First-principles data

crystal; symmetry; method; result; expt.
Li2TaNbO6; C2/m; DFT (LDA); "volumetric mass density 5.587 g/cc; average distance from each atom to its closest neighbor 1.968 angstrom; length of lattice vector a 4.991 angstrom; unit-cell edge length b 9.523 angstrom; length of lattice vector c 9.863 angstrom; β (conventional cell) 103.3 deg"; -
Pb₂Mg₂S₃Se; #156; DFT (PBEsol); "volumetric mass density 4.615 g/cc; average distance from each atom to its closest neighbor 2.594 angstrom; length of lattice vector a 4.196 angstrom; length of lattice vector c 15.06 angstrom; mean Mg-site bond distance (CN = 4) 2.507 angstrom"; -
GeBi₃SbSe₇; #156; rev-vdW-DF2; "volumetric mass density 6.913 g/cc; average distance from each atom to its closest neighbor 2.866 angstrom; length of lattice vector a 4.113 angstrom; length of lattice vector c 22.54 angstrom; mean radius of the first coordination shell around the selenium site 2.935 angstrom"; -
TiNbSi2; Fm-3m; DFT (PBEsol); "volumetric mass density 5.460 g/cc; average distance from each atom to its closest neighbor 2.689 angstrom; length of lattice vector a 6.211 angstrom; mean Si-site bond distance (CN = 8) 2.689 angstrom"; -
ordered Si₀.₅Sn₀.₅; #186; DFT (r2SCAN); "volumetric mass density 4.479 g/cc; average distance from each atom to its closest neighbor 2.601 angstrom; length of lattice vector a 4.240 angstrom; length of lattice vector c 6.991 angstrom; minimum nearest-neighbour distance for Sn 2.601 angstrom"; -
Li₃AsTe₄; #121; DFT (PBE); "volumetric mass density 4.059 g/cc; average distance from each atom to its closest neighbor 2.676 angstrom; length of lattice vector a 6.568 angstrom; length of lattice vector c 11.50 angstrom; mean As-site bond distance (CN = 4) 2.617 angstrom"; -
ordered ZnS₀.₇₅Se₀.₂₅; #6; DFT (PBEsol); "volumetric mass density 4.530 g/cc; average distance from each atom to its closest neighbor 2.332 angstrom; length of lattice vector a 6.292 angstrom; unit-cell edge length b 3.832 angstrom; length of lattice vector c 6.639 angstrom; β (conventional cell) 90.02 deg"; -
MnFePt₆; #225; DFT (PBE); "volumetric mass density 17.67 g/cc; average distance from each atom to its closest neighbor 2.771 angstrom; length of lattice vector a 7.838 angstrom; mean Pt-site bond distance (CN = 12) 2.771 angstrom"; -
Pd4Ni2Ge3; Amm2; DFT (PBEsol); "volumetric mass density 10.18 g/cc; average distance from each atom to its closest neighbor 2.466 angstrom; length of lattice vector a 3.083 angstrom; length of lattice vector c 6.783 angstrom; mean radius of the first coordination shell around the palladium site 2.661 angstrom"; -
Ta3VS10; Amm2; DFT (r2SCAN); "volumetric mass density 3.908 g/cc; average distance from each atom to its closest neighbor 2.233 angstrom; length of lattice vector a 8.288 angstrom; unit-cell edge length b 8.329 angstrom; length of lattice vector c 11.26 angstrom; mean radius of the first coordination shell around the sulfur site 2.332 angstrom"; -
elpasolite Cs₂NaYCl₆; -; DFT (PBEsol); "volumetric mass density 3.240 g/cc; average distance from each atom to its closest neighbor 2.848 angstrom; length of lattice vector a 10.66 angstrom; mean Cl-site bond distance (CN = 2) 2.664 angstrom"; a = 10.74 Å (diffraction)
ordered Ga₀.₅Al₀.₅N; #156; DFT (LDA); "volumetric mass density 4.882 g/cc; average distance from each atom to its closest neighbor 1.890 angstrom; length of lattice vector a 3.115 angstrom; length of lattice vector c 5.048 angstrom; minimum nearest-neighbour distance for Ga 1.914 angstrom"; -
Ca2F3Cl; R3m; DFT (PBEsol); "volumetric mass density 2.891 g/cc; average distance from each atom to its closest neighbor 2.346 angstrom; length of lattice vector a 3.837 angstrom; length of lattice vector c 23.33 angstrom; mean radius of the first coordination shell around the calcium site 2.339 angstrom"; -
Zn3Cd; I4/mmm; DFT (r2SCAN); "volumetric mass density 7.841 g/cc; average distance from each atom to its closest neighbor 2.841 angstrom; length of lattice vector a 4.018 angstrom; length of lattice vector c 8.094 angstrom; mean Cd-site bond distance (CN = 12) 2.848 angstrom"; -
MgScCH; #123; DFT (PBEsol); "volumetric mass density 2.981 g/cc; average distance from each atom to its closest neighbor 2.154 angstrom; length of lattice vector a 3.262 angstrom; length of lattice vector c 4.308 angstrom; mean Sc-site bond distance (CN = 6) 2.256 angstrom"; -
MgHgSeTe; #160; DFT (PBE); "volumetric mass density 5.620 g/cc; average distance from each atom to its closest neighbor 2.719 angstrom; length of lattice vector a 4.493 angstrom; length of lattice vector c 21.87 angstrom; mean Mg-site bond distance (CN = 4) 2.712 angstrom"; -
CdZnSSe; Pmm2; DFT (r2SCAN); "volumetric mass density 5.010 g/cc; average distance from each atom to its closest neighbor 2.436 angstrom; length of lattice vector a 4.027 angstrom; unit-cell edge length b 4.078 angstrom; length of lattice vector c 5.830 angstrom; mean Zn-site bond distance (CN = 4) 2.415 angstrom"; -
ScBN2; P-6m2; r2SCAN+rVV10; "volumetric mass density 2.388 g/cc; average distance from each atom to its closest neighbor 1.829 angstrom; length of lattice vector a 3.168 angstrom; length of lattice vector c 6.703 angstrom; mean Sc-site bond distance (CN = 3) 1.829 angstrom"; -
SnO₂; #180; DFT (PBE); "volumetric mass density 3.604 g/cc; average distance from each atom to its closest neighbor 1.948 angstrom; length of lattice vector a 6.022 angstrom; length of lattice vector c 6.633 angstrom; mean Sn-site bond distance (CN = 4) 1.948 angstrom"; SnO2 (P42/mnm): density = 6.99 g/cm³
NbC; #156; DFT (PBEsol); "volumetric mass density 6.373 g/cc; average distance from each atom to its closest neighbor 1.846 angstrom; length of lattice vector a 3.222 angstrom; length of lattice vector c 9.120 angstrom; mean radius of the first coordination shell around the niobium site 2.105 angstrom"; NbC (B1 (rock salt), Fm-3m): density = 7.78 g/cm³
MoMnB₂; #109; DFT (PBE); "volumetric mass density 7.565 g/cc; average distance from each atom to its closest neighbor 2.036 angstrom; length of lattice vector a 3.050 angstrom; length of lattice vector c 16.28 angstrom; mean Mn-site bond distance (CN = 6) 2.221 angstrom"; -
TiW2TaSi4; Pmm2; DFT (LDA); "volumetric mass density 10.10 g/cc; average distance from each atom to its closest neighbor 2.546 angstrom; length of lattice vector a 2.961 angstrom; unit-cell edge length b 7.695 angstrom; length of lattice vector c 5.112 angstrom; mean Ta-site bond distance (CN = 12) 2.789 angstrom"; -
FePdNi; #44; DFT (PBEsol); "volumetric mass density 9.992 g/cc; average distance from each atom to its closest neighbor 2.526 angstrom; length of lattice vector a 2.634 angstrom; unit-cell edge length b 3.493 angstrom; length of lattice vector c 7.983 angstrom; mean Pd-site bond distance (CN = 12) 2.602 angstrom"; -
Ag₂Cu₃Al₃; #187; DFT (PBE); "volumetric mass density 6.405 g/cc; average distance from each atom to its closest neighbor 2.527 angstrom; length of lattice vector a 4.313 angstrom; length of lattice vector c 7.841 angstrom; mean Ag-site bond distance (CN = 11) 2.689 angstrom"; -